First-principles data

monoclinic AlGaO₃(100) slab, film 17.9 angstroms in thickness
functional: GGA-PBE
mean distance to the nearest neighbour: 1.821 Å
distance between the film's outermost nuclei: 15.96 Å
shortest distance between two atoms: 1.768 Å

cobalt nickel silicide CoNi₃Si₈ (space group Pmmm), V_Ni× defect (site 2 of 2), 24-atom host supercell
functional: GGA-PBEsol
mean outward shift of the defect site's first shell of neighbours: -0.122 Å
largest shift of a host atom: 0.144 Å

rocksalt sodium iodide, V_I× defect, 32-atom host supercell
functional: mBJ
net spin moment of the cell: 1 μB
largest spin moment on one atom: 0.005 μB

antifluorite potassium telluride(111) slab, film 19.0 angstroms in thickness
functional: rSCAN
electron affinity: 1.28 eV

intermetallic Cu₃Al (space group P2₁/m), Zn_Al defect, x_Zn = 25%
functional: r²SCAN
lattice constant a: 4.269 Å
lattice constant b: 2.707 Å
lattice constant c: 8.699 Å
mean distance from the doped site to its 12 nearest neighbours: 2.611 Å
change in volume per atom: -0.582 %

scandium zinc aluminum oxide ScZnAlO₄ (space group R3m), (112̄0) surface plane, film 4.9 angstroms in thickness
functional: DFT-LDA
ionization energy: 6.10 eV

titanium mononitride (space group I4/mmm)
functional: GGA-PBEsol
density of states within about 0.4 eV of the Fermi level: 0.404 states/eV per atom
Drude plasma energy (mean over directions): 7.910 eV
Drude plasma energy (in the basal plane): 7.897 eV
Drude plasma energy (along c): 7.935 eV
resistivity times mean free path, ρλ (mean over directions): 5.926 10⁻¹⁶ Ω m²
resistivity times mean free path, ρλ (in the basal plane): 5.936 10⁻¹⁶ Ω m²
experiment: TiN (Fm-3m): plasma energy = 7 eV

AuCuSn2 (space group P312)
functional: r2SCAN+D3(BJ)
density of states within about 0.4 eV of the Fermi level: 0.326 states/eV per atom

lithium carbide LiC (space group Immm), V_Li× defect, -1.2% biaxial strain in the (001) plane, 32-atom supercell
functional: GGA-PBE
net spin moment of the cell: 0.982 μB
largest spin moment on one atom: 0.059 μB

CGe₃ (space group P6₃mc), V_Ge× defect (next to 1 C), supercell of 32 atoms, under carbon-rich conditions
functional: GGA-PBE
remark: doubtful: it includes the strain energy of another functional's geometry
formation energy: 0.36 eV

B3 titanium monocarbide, V_Ti× defect, supercell of 32 atoms, under titanium-rich conditions
functional: MACE-MPA-0 (machine-learned potential)
formation energy: 6.29 eV

ordered In₀.₂Ga₀.₄Al₀.₄As (space group R3m)
functional: GGA-PBE
calculated band gap: 0.22 eV

Sc2S2Se (space group I-4m2), (100) surface, 3.8 Å film
functional: DFT-LDA
ionization energy: 6.09 eV

intermetallic CuAl₇(112̄0) slab (space group R3̄m), film 5.7 angstroms in thickness
functional: PET-OMAD-S (machine-learned potential)
surface energy: 1.09 J/m²

copper tin arsenide CuSnAs₂ (space group I4̄2d)
functional: GGA-PBE
volume: 24.7 Å³ per atom

Zn3Pb2SiCl18, sheet
functional: HSE06@PBE
electron affinity: 5.98 eV

nickel(II) oxide(110) slab (space group Fm3̄m), film 4.4 angstroms in thickness
functional: GGA-PBEsol
remark: not the ground state
mean distance to the nearest neighbour: 1.953 Å
distance between the film's outermost nuclei: 2.719 Å
shortest distance between two atoms: 1.915 Å

ordered In₀.₅Al₀.₅N(112̄0) slab (space group P3m1), film 6.6 angstroms in thickness
functional: PBE0@PBE
calculated smallest direct gap: 2.907 eV
experiment: In0.5Al0.5N (alloy, wurtzite, P63mc): optical gap = 2.56 eV (film, sputtered on sapphire, degenerate n-type 10^20-10^21 cm-3, Burstein-Moss shifted)

silicon phosphide, two-dimensional structure
functional: LAK
electron affinity: 3.73 eV

gallium antimonide(110) slab, film 13.0 angstroms in thickness
functional: HSE06@PBE
calculated band gap: 0.94 eV
experiment: bulk GaSb (zinc blende, F-43m): band gap = 0.72 eV (300 K, optical absorption)

L11 CoPt(101̄0) slab, film 3.9 angstroms in thickness
functional: GGA-PBE
work function: 5.12 eV

intermetallic PtZnSn₂(112̄0) slab (space group P3̄m1), film 4.4 angstroms in thickness
functional: GGA-PBE
mean distance to the nearest neighbour: 2.644 Å
distance between the film's outermost nuclei: 2.961 Å
shortest distance between two atoms: 2.616 Å

WMo (space group Cmmm), (010) surface, 8.9 Å film
functional: RPBE
density of states within about 0.2 eV of the Fermi level: 0.799 states/eV per atom

In4AlP3Sb2 (space group R3m)
functional: SevenNet-0 (machine-learned potential)
volume: 29.1 Å³ per atom